{"compound": "Ca3NS", "space_group": "P3m1, #156", "method": "DFT-r2SCAN", "mass per unit volume [g/cm3]": 2.28, "signed distance to the hull of all other phases (positive above) [meV per atom]": 143, "energy of cohesion [eV/atom]": 4.18, "N(EF) [per eV per atom]": 0.20}
{"compound": "LiIr2Sn", "space_group": "Fm-3m", "method": "DFT-r2SCAN", "electron-phonon resistivity at 300 K [micro-ohm cm]": 3.4}
{"compound": "MoO2F2 (molybdenum difluoride dioxide)", "space_group": "R3, #146", "method": "DD-r²SCANH with spin-orbit coupling", "minimum direct energy gap less the fundamental gap with the dielectric-dependent hybrid DD-r²SCANH [eV]": 0.06}
{"compound": "AgNaO3Sn", "space_group": "C2/m, #12", "method": "DFT-r2SCAN", "volume [Å³ per atom]": 12.9}
{"compound": "LiLuF4", "space_group": "I41/a", "method": "DFT-r2SCAN", "mass per unit volume [g/cm3]": 6.24, "signed distance to the hull of all other phases (positive above) [meV per atom]": -23, "energy of cohesion [eV/atom]": 5.58, "experiment": "density 6.186 g/cm³ (scheelite, 300 K)"}
{"compound": "K2O6TeZr", "space_group": "Fm-3m, #225", "method": "G0W0 from r²SCAN (with r²SCAN's spin-orbit coupling added)", "calculated minimum direct band gap (G0W0+SOC) [eV]": 4.91, "calculated energy of the minimum direct gap above Eg in G₀W₀ with SO coupling [eV]": 0.05}
{"compound": "ZrTiCH", "space_group": "P3m1, #156", "method": "DFT-r2SCAN", "volume [Å³ per atom]": 11.8}
{"compound": "HgCl2 (mercuric chloride)", "space_group": "Pnma, #62", "method": "optB86b-vdW", "formation energy per atom [eV/atom]": -0.76, "experiment": "formation enthalpy -224.3 kJ/mol (298.15 K)"}
{"compound": "AlCOSc", "space_group": "R-3m, #166", "method": "PBEsol, harmonic", "softest optical mode frequency at q = 0 in GGA-PBEsol (negative if unstable) [cm^-1]": 130, "highest Γ-point phonon frequency without LO-TO splitting (PBEsol) [cm^-1]": 737, "lowest phonon frequency at cell-doubling q-points (PBEsol, negative if imaginary) [cm^-1]": 75, "most negative imaginary-mode wavenumber calculated with the PBEsol functional (0 if none) [cm^-1]": 0, "ω_max (PBEsol phonons) [cm^-1]": 774, "mean vibrational frequency calculated with the PBEsol functional [cm^-1]": 410}
{"compound": "Zn(SeCN)2", "space_group": "Fdd2", "method": "DFT-r2SCAN", "high-frequency relative permittivity": 2.57, "lowest zone-centre optical mode frequency [cm^-1]": 2, "highest zone-centre vibrational frequency including the LO shift [cm^-1]": 2202}
{"compound": "Fe2N (diiron nitride)", "space_group": "P63/mmc, #194", "method": "DFT-r2SCAN", "largest atomic magnetic moment [μ_B]": 2.80, "μ0M [T]": 0.00, "magnitude of the spin polarization at the Fermi level [%]": 0.0, "energy of the lowest non-ferromagnetic order relative to the ferromagnetic state [meV per magnetic atom]": -132, "experiment": "Fe2N (Pbcn): ordered moment 0.06 μB (for Fe, average moment per Fe); Fe2N (ζ, Pbcn): saturation moment per atom 0.033 μB (0 K)"}
{"compound": "PbPtO2", "space_group": "Imma", "method": "DFT-HSE06", "calculated smallest direct gap [eV]": 0.87}